crystal, symmetry, case, observed, method, result
Fe3Ge, Pm-3m, -1.6% biaxial strain in the (001) plane, "unstrained Fe3Ge (Pm-3m): ordered moment 2.2 μB (for Fe, by magnetisation measurements)", LDA+SOC, "density of states within about 0.2 eV of the Fermi level 0.948 states/eV per atom; largest spin moment on one atom 2.129 μB; largest orbital moment on one atom, in size 0.073 μB"
NbAu, #123, -, -, MS2, density of states within about 0.2 eV of the Fermi level 0.797 states/eV per atom; mean Fermi velocity 5.522 10⁵ m/s